{"compound": "B2 CoFe", "space_group": "Pm-3m", "system": "+2% biaxial strain in the (001) plane", "method": "DFT-PBE", "mass per unit volume [g cm⁻³]": 8.151, "average nearest-neighbour interatomic distance [Å]": 2.477, "shortest bond length from Fe to its first coordination sphere [Å]": 2.477, "maximum first-shell bond length around iron [Å]": 2.477, "ε⊥ (normal to the (001) plane) [%]": -2.029, "experiment": "unstrained CoFe (wairauite, Pm-3m): density 8.2 g/cm³"}
{"compound": "CrS2 (chromium sulfide)", "space_group": "I-42d", "method": "rev-vdW-DF2", "remark": "doubtful: the cells may be in different spin or electronic states, so their differences needn't come from the stated change", "energy difference ΔE with respect to the R-3m phase [meV atom⁻¹]": 192.6}
{"compound": "full-Heusler AlRu2Ta", "method": "DFT-PBEsol", "DOS within ~0.2 eV of EF [states/eV per atom]": 0.036, "Hill-averaged shear modulus GH [GPa]": 141.9, "VRH-averaged elastic modulus E [GPa]": 360.6, "second-order elastic constant C11 [GPa]": 461.5, "second-order elastic constant C12 [GPa]": 162.7, "second-order elastic constant C44 [GPa]": 137.1}
{"compound": "YSc2N3 (yttrium scandium nitride)", "space_group": "C2/m", "method": "PET-OMat-S (machine-learned potential)", "Hill-averaged shear modulus GH [GPa]": 133.3, "VRH-averaged elastic modulus E [GPa]": 319.6}
{"compound": "GaAlAsBi", "space_group": "R3m", "system": "+1% biaxial strain in the (11-20) plane", "method": "DFT-PBE", "cell volume per atom [Å³/atom]": 28.8}
{"compound": "MnFeB2 (manganese iron boride)", "space_group": "P21/m", "method": "DFT-PBE", "remark": "doubtful: it includes the strain energy of another functional's geometry", "ΔEf [eV per atom]": -0.42}
{"compound": "CuGaCr2Se6 (copper gallium chromium selenide)", "space_group": "R3", "system": "+0.5% uniaxial strain along [0001]", "method": "HSEsol", "maximum atom-resolved spin moment [μB]": 3.077}
{"compound": "fcc Fe", "space_group": "Fm-3m", "method": "revPBE", "remark": "not the ground state", "DOS within ~0.2 eV of EF [states/eV per atom]": 1.428, "average Fermi velocity [10⁵ m/s]": 3.809, "degree of spin polarisation around EF [%]": 17.13, "maximum atom-resolved spin moment [μB]": 1.081, "experiment": "ordered moment 0.7 μB (fcc, for Fe, metastable fcc phase)"}
{"compound": "γ-InSe", "space_group": "R3m", "method": "PBE+D3+SOC", "remark": "doubtful: it includes the strain energy of another functional's geometry", "ΔEf [eV per atom]": -0.55, "experiment": "formation enthalpy -118 kJ/mol (at 298 K)"}
{"compound": "B1 ScN", "system": "+2% biaxial strain in the (001) plane", "method": "SevenNet-l3i5 (machine-learned potential)", "remark": "without LO-TO splitting", "highest phonon wavenumber at q = 0 (without LO–TO splitting) [1/cm]": 329, "experiment": "ScN (Fm-3m): highest zone-centre phonon 340.7 cm⁻¹ (film, spectroscopic ellipsometry)"}
{"compound": "MgZnO2", "space_group": "R-3m", "system": "-1% biaxial strain in the (0001) plane", "method": "DFT-PBE", "electron band mass [m_0]": 0.27}
{"compound": "HfSn3S8 (hafnium tin sulfide)", "space_group": "C2/m", "system": "+1.5% biaxial strain in the (100) plane, other dimensions held", "method": "MACE-MPA-0+D3(BJ) (machine-learned potential)", "strain energy [meV atom⁻¹]": 5.537, "average in-plane stress (tensile positive) [GPa]": 2.566}